- In4GaP4As [Cm], (010) surface, 4.1 Å film: HSE06@PBE ionization potential (IP) 5.77 eV
- ordered InAs₀.₄Sb₀.₆ [I-4m2]: DFT-PBE lowest ω_opt(Γ) (< 0 if imaginary) 36.83 1/cm
- K₄PtGeF₁₂ [P-3m1], neutral K vacancy (VK) (site 2 of 2), 36-atom supercell: DFT-PBEsol average displacement of first-nearest-neighbor atoms away from the defect site 0.053 angstrom, maximum host-atom displacement 0.212 angstrom
- zinc-blende indium(III) nitride, (110)-oriented surface, t_film = 7.1 Å: DFT-HSE06 calculated Eg^dir 1.336 eV; vs lab value: bulk InN (zincblende, F-43m): band gap = 0.61 eV (direct)
- PbCdSe₂ [R-3m], (11-20)-oriented surface, t_film = 6.2 Å: PET-OMAD-S (machine-learned potential) surface energy γ 0.53 J/m^2
- Pt2Sn3 [P63/mmc], (0001) surface, 13.0 Å film: DFT-r2SCAN surface energy γ 0.83 J/m^2
- rock-salt aluminium nitride, (001)-oriented surface, t_film = 12.2 Å: DFT-PBE calculated Eg^dir 3.334 eV; vs lab value: AlN (F-43m): smallest direct gap = 5.93 eV (film, spectroscopic ellipsometry)
- Mg₂InAl₃O₈ [Cm]: MACE-MPA-0 (machine-learned potential) heat of formation -2.75 eV/atom
- gallium(III) nitride, (10-10)-oriented surface, t_film = 8.4 Å: PBE+D3 (remark: doubtful: it includes the strain energy of another functional's geometry) surface energy γ 1.90 J/m^2
- scandium zirconate [R-3]: optB88-vdW (remark: doubtful: it includes the strain energy of another functional's geometry) heat of formation -3.77 eV/atom
- WGeSi [Cmcm], (100) surface, 6.9 Å film: DFT (LDA) (remark: doubtful: it includes the strain energy of another functional's geometry) surface energy γ 2.27 J/m^2
- In6Te3Se2S [P3m1]: PBE+D3(BJ) heat of formation -0.37 eV/atom
- WTeO₆ [R-3], neutral W antisite on the Te site (WTe), biaxially strained by +1% in the (0001) plane (ordered-cell indices), supercell of 32 atoms: DFT-PBE average displacement of first-nearest-neighbor atoms away from the defect site -0.018 angstrom, maximum host-atom displacement 0.059 angstrom
- half-Heusler MnNiAs, (110)-oriented surface, t_film = 8.0 Å: DFT-r2SCAN total magnetic moment per atom 1.34 μB per atom
- PdTe2, (10-10) film, about 10 Å thick: DFT-PBEsol (remark: doubtful) near-Fermi-level density of states (DOS, window half-width ≈ 0.2 eV) 0.293 states/eV per atom
- ordered Hg₀.₅Zn₀.₅F₂ [Cmmm], (100)-oriented surface, t_film = 14.0 Å: PBE0@PBE ionization potential (IP) 9.95 eV
- NaLiNb₂O₆ [R3], Ti on the Nb site (TiNb) (site 2 of 2), 1/8 substitution: DFT-PBE cell parameter a 5.394 angstrom, unit cell dimension c 13.96 angstrom, average distance from the dopant site to its 3 nearest neighbors 1.865 angstrom, volumetric strain based on volume per atom -0.268 %
- ordered W₀.₅Mo₀.₅S₂ [Cm]: WC calculated Eg^dir 1.561 eV; vs lab value: W0.5Mo0.5S2 (alloy, P63/mmc): smallest direct gap = 1.85 eV (photoluminescence)
- gallium(III) phosphide, slab model of the (110) surface, thickness ≈ 8 Å, N substituted for the outermost P: vdW-DF-C09 calculated Eg^dir 0.204 eV
- β-cuprous chloride: vdW-DF mean atomic volume 22.2 Å^3/atom; vs lab value: volume = 21.25 Å³/atom (diffraction)
- Mn₃ZnN [Pm-3m]: DFT (LDA) total magnetic moment per atom 0.68 μB per atom
- orthorhombic tungsten diphosphide: revPBE (remark: doubtful: it includes the strain energy of another functional's geometry) heat of formation -0.33 eV/atom
- ordered Ta₀.₅Nb₀.₅P [P-6m2], (11-20)-oriented surface, t_film = 10.0 Å: DFT-PBE calculated band gap 0.00 eV
- CaCo2As2 [I4/mmm]: DFT-PBEsol cell parameter a 3.961 angstrom, unit cell dimension c 10.10 angstrom, mass density 6.449 g/cm3, average nearest-neighbor distance 2.466 angstrom, shortest interatomic distance d_min 2.305 angstrom; vs lab value: c = 10.273 Å (ThCr2Si2-type collapsed tetragonal, x-ray diffraction)